Computed values

KRbMg3GeP4 (P2) was studied in HSE06, where its theoretical smallest direct gap equals 2.031 eV.
In5SnSb3Te (P1) (uniaxial [010] strain of -1.2%) was studied in HSE06, where its theoretical smallest direct gap equals 0.254 eV.
ordered Cd0.2Hg0.8S0.8Se0.2 (R3m) was studied in TPSSh, where its theoretical smallest direct gap equals 0.321 eV.
zinc-blende mercury(II) telluride was studied in HISS, where its theoretical smallest direct gap equals 0.242 eV. In the lab, it shows a band gap of 0.0 eV (zincblende, 298 K, zero-gap, direct).
CaRhO6I (P312) was studied in RS-DDH, where its theoretical smallest direct gap equals 4.045 eV.
Cu2ZnI4 (P-42m) was studied in HSE06, where its theoretical smallest direct gap equals 2.756 eV. In the lab, Cu2ZnI4 (I-42m) shows a band gap of 3.1 eV (film, optical absorption).
sinoite (disilicon dinitride oxide) (shear strain of +1.12% between the [001] and [100] directions) was studied in HSE06, where its theoretical smallest direct gap equals 6.576 eV.
tetragonal calcium wolframate ((001) in-plane biaxial strain of +1.5%, no out-of-plane cell relaxation) was studied in HSE06, where its theoretical smallest direct gap equals 5.728 eV.
Within r2SCAN+rVV10, BaAs2Te4 (R-3m) is found to have a theoretical smallest direct gap of 0.427 eV.
Within r2SCAN+D3(BJ), AsH (Ama2) is found to have a theoretical smallest direct gap of 0.954 eV.
Within HISS, Mg2HfTiO6 (R3) (-1.5% uniaxial strain along [0001]) is found to have a theoretical smallest direct gap of 6.362 eV.
Within DD-r2SCANH, 3R-LaCuO2 is found to have a theoretical smallest direct gap of 4.736 eV.